Simulation summary

1. ordered Zr0.5Ti0.5Se2 (P2/m), 2D sheet, 1 layer thick: LDA calculated bandgap energy 0.00 eV
2. MgSr7 (P-6m2): PBE+D3(BJ) calculated bandgap energy 0.00 eV
3. BeK4PAs (11-20) (R3m), film thickness 14.2 Å: HSE06 calculated bandgap energy 0.95 eV
4. HfNbN2 (Pmmn), (001) surface, 15.8 Å film: optB88-vdW calculated bandgap energy 0.00 eV
5. Cu3Sb, thin (100)-oriented layer, thickness: approx. 9 Å: r2SCAN calculated bandgap energy 0.00 eV
6. Ge2SSe (P21/m), sheet, 4 layers: HSE06@PBE calculated bandgap energy 1.60 eV [expt.: bulk Ge2SSe (alloy, Pnma): band gap = 1.28 eV (optical absorption)]
7. Sr3BaHF7 (Amm2): PBE calculated bandgap energy 4.77 eV
8. ordered In0.5Ga0.5Te (Pm): r2SCAN+rVV10 calculated bandgap energy 0.29 eV
9. TaMo3S8, sheet: LDA calculated bandgap energy 0.00 eV
10. ordered Cd0.5Zn0.5F2 (Cmmm): PBE0@PBE calculated bandgap energy 6.15 eV
11. SnHfSr2O6 (100) (I4/m), film thickness 5.7 Å: PBEsol calculated bandgap energy 2.95 eV
12. PbPt, thin (10-10)-oriented layer, ~11 Å thick, outermost Pb replaced by Sb: PBE calculated bandgap energy 0.00 eV